Computed values

We ran HSE06@PBE on AlN (+0.5% strain applied along the [0001] axis) and found that its calculated minimum vertical band gap is 5.539 eV. In the lab, unstrained AlN (wurtzite, P63mc) shows a band gap of 6.2 eV (300 K, direct).
When orthorhombic TaMg2ScO6 (Pmm2, #25) is calculated with PBEsol, the ΔEf is -2.75 eV/atom.
When Ca2TiVO6 (P4/mmm) (at 6 GPa) is calculated with PBE (remark: doubtful), the max. atomic spin moment ms is 0.347 μ_B.
When B11 AgZr is calculated with EAM (force field) (remark: doubtful: it relaxed to a cell whose proportions differ from the given one's by over 8%), the volume per atom is 20.4 Å³ per atom. When AgZr (P4/nmm) is measured, the volume is 19.85 Å³/atom (diffraction).
When D022 Al3V is calculated with PBEsol, the ΔEf is -0.28 eV/atom. In experiments on Al3V (I4/mmm), the formation enthalpy is -111 kJ/mol (at 298 K, by calorimetry).
We ran LDA on cubic Rh3Ge (Pm-3m, #221) and found that its bulk modulus B0 is 270 GPa.
We ran GFN1-xTB (tight binding) on MgZnGa4O8 (F-43m) and found that its bulk modulus B0 is 97 GPa.
When tetragonal FeNi3 (I4/mmm, #139) is calculated with PBE, the N(E) within ~0.2 eV of EF is 0.975 states/eV per atom, the average Fermi velocity is 2.450 10⁵ m/s, the near-EF spin polarization is -67.26 % and the max. atomic spin moment ms is 2.782 μ_B. Experimentally, Fe0.25Ni0.75 (Pm-3m) has an ordered moment of 3.1 μB (single crystal, for Fe, 300 K, atomically ordered, neutron scattering).
When Au2I3 (R-3c) is calculated with PBE (remark: without LO-TO splitting), the top zone-centre optical mode is 112 cm-1.
We ran r2SCAN on orthorhombic AgAu2Ge (Amm2, #38) and found that its ΔEf is 0.12 eV/atom.
When trigonal InAg (P3m1, #156) (-0.8% strain applied along the [0001] axis) is calculated with revPBE (remark: doubtful), the N(E) within ~0.2 eV of EF is 0.322 states/eV per atom.
When Ga2NP (P-3m1) (at 4.5 GPa) is calculated with rVV10, the ΔV/V0 is -9.396 %.
When orthorhombic TiZrPb2O6 (Pmm2, #25) is calculated with PBE, the calculated minimum vertical band gap is 2.417 eV.
We ran PBE on orthorhombic Co2ErGe (Pnma, #62) and found that its ΔEf is -0.40 eV/atom.
We ran PET-OMat-S (machine-learned potential) on rhombohedral Be3Hg2S2Se3 (R3m, #160) (remark: without LO-TO splitting) and found that its top zone-centre optical mode is 584 cm-1.
When monoclinic Gd2OTe2 (P21/c, #14) is calculated with PBE+U, the ΔEf is -2.37 eV/atom.